{"formula": "wurtzite ZnO", "sg": "P63mc", "case": "+1.2% biaxial strain in the (0001) plane", "xc": "HSE06@PBE", "theoretical band-gap energy [eV]": 2.56, "measured": "unstrained ZnO (hexagonal, P63mc): band gap = 3.3 eV"}
{"formula": "TiAgAl₂", "sg": "P3m1, no. 156", "xc": "optB88-vdW", "theoretical band-gap energy [eV]": 0.00}
{"formula": "YGaN2", "sg": "P3m1", "case": "-0.75% biaxial strain in the (11-20) plane", "xc": "HSE06@PBE", "theoretical band-gap energy [eV]": 1.96}
{"formula": "cubic aluminum arsenide", "case": "uniaxial strain ε = -3% along [111]", "xc": "GW (G0W0@PBE)", "theoretical band-gap energy [eV]": 1.79, "measured": "unstrained AlAs (F-43m): band gap = 2.16 eV"}
{"formula": "Ba3PbSe4", "sg": "Pm-3m", "xc": "WC", "theoretical band-gap energy [eV]": 1.54}
{"formula": "NaAg2", "sg": "Fd-3m", "case": "+1.5% biaxial strain in the (001) plane", "xc": "PBE", "theoretical band-gap energy [eV]": 0.00, "measured": "unstrained NaAg2 (Fd-3m): band gap = 0 eV (a metal, no gap)"}
{"formula": "LiBC (lithium borocarbide)", "sg": "P6₃/mmc, no. 194", "xc": "PBE+D3", "theoretical band-gap energy [eV]": 0.87}
{"formula": "rock-salt SrS", "sg": "Fm-3m", "case": "+3.6% uniaxial strain along [111]", "xc": "HSE06@PBE", "theoretical band-gap energy [eV]": 3.44, "measured": "unstrained SrS (Fm-3m): band gap = 4.1 eV"}
{"formula": "SrMg₂As₂", "sg": "P3̄m1, no. 164", "xc": "GW (G0W0@PBE)", "theoretical band-gap energy [eV]": 1.94}
{"formula": "NaCl-type tin arsenide", "case": "uniaxial strain ε = +2% along [001]", "xc": "LDA", "theoretical band-gap energy [eV]": 0.00}
{"formula": "A15 Ta₃Sb", "xc": "PBE", "theoretical band-gap energy [eV]": 0.00, "measured": "band gap = 0 eV (a metal, no gap)"}
{"formula": "AlB₃N₄", "sg": "P4̄3m, no. 215", "case": "sheared by +2.25% between the [110] and [001] axes", "xc": "GW (G0W0@PBE)", "theoretical band-gap energy [eV]": 4.99}
{"formula": "ordered In₀.₅Ga₀.₅Sb₀.₅P₁.₅", "sg": "P3m1, no. 156", "case": "cell parameters taken from InGaAlP₃", "xc": "LDA", "theoretical band-gap energy [eV]": 0.00}
{"formula": "AgNO3", "sg": "R-3c", "case": "on the lattice of NaNO3", "xc": "PBE0@PBE", "theoretical band-gap energy [eV]": 3.99}
{"formula": "Zr₃Al", "sg": "Pm3̄m, no. 221", "case": "at p = 8 GPa", "xc": "LDA", "theoretical band-gap energy [eV]": 0.00, "measured": "Zr3Al (Pm-3m) at ambient pressure: band gap = 0 eV (a metal, no gap)"}
{"formula": "ordered In₀.₅Al₀.₅Sb", "sg": "P4̄m2, no. 115", "case": "-0.75% isotropic strain within the (001) plane", "xc": "PBEsol", "theoretical band-gap energy [eV]": 0.51}